First-principles data

According to r²SCAN, Sc6V24C25 (#8) has an average volume per atom of 10.3 Å³/atom.
According to HSE, MgHfO3 (#148) has an average volume per atom of 11.5 Å³/atom.
According to r2SCAN+rVV10, CoSc2SbI2 (R3m) (no spin) has an average volume per atom of 26.9 Å³/atom.
At the r²SCAN level, Sc6SiS5 (C2/m) shows an average volume per atom of 18.2 Å³/atom.
According to r²SCAN, K7LaRhTa7O24 (#160) has an average volume per atom of 12.7 Å³/atom.
According to r2SCAN+rVV10, Na2Ba3HgPo2Te2 (#166) has an average volume per atom of 37.6 Å³/atom.
According to r²SCAN, Ba4Cu5Ag (#160) has an average volume per atom of 30.1 Å³/atom.
At the r2SCAN+rVV10 level, Sr2N (#186) shows an average volume per atom of 29.3 Å³/atom.
At the r2SCAN+rVV10 level, Nb9Sn4C6 (#166) shows an average volume per atom of 14.6 Å³/atom.
At the r2SCAN+rVV10 level, Sn3O4F4 (#13) shows an average volume per atom of 12.9 Å³/atom.
At the r²SCAN level, NbMnCo (#74) shows an average volume per atom of 13.3 Å³/atom.
According to r²SCAN, K4SnO (F-43m) has an average volume per atom of 34.5 Å³/atom.
According to r²SCAN, V9W5Se24 (#25) has an average volume per atom of 19.9 Å³/atom.
At the r2SCAN+rVV10 level, Ba2Pt (#62) shows an average volume per atom of 35.1 Å³/atom.
At the r2SCAN+rVV10 level, KLiPt3Zn2Ga3 (#129) shows an average volume per atom of 17.9 Å³/atom.
According to r²SCAN, ZnBe2N2 (#166) has an average volume per atom of 8.9 Å³/atom.
According to r²SCAN, LiCa2Si3 (#69) has an average volume per atom of 21.2 Å³/atom. Experimentally, LiCa2Si3 (Pnnm) has a volume of 21.59 Å³/atom (diffraction).
At the PBE0 level, Lu3Bi2O5Cl5 (#11) shows an average volume per atom of 20.2 Å³/atom.
At the r2SCAN+rVV10 level, CH3NH3TlGe2Br6 (#146) shows an average volume per atom of 21.0 Å³/atom.
According to r²SCAN, NiGe2 (#64) has an average volume per atom of 14.8 Å³/atom.
At the r²SCAN level, MgTi4N5 (#71) shows an average volume per atom of 9.5 Å³/atom.
At the r²SCAN level, YAlN2 (I-42d) shows an average volume per atom of 12.8 Å³/atom.
At the r²SCAN level, ScAsTe (#198) shows an average volume per atom of 26.6 Å³/atom.
At the r2SCAN+U level, Ni13FeO14 (#12) shows an average volume per atom of 9.2 Å³/atom.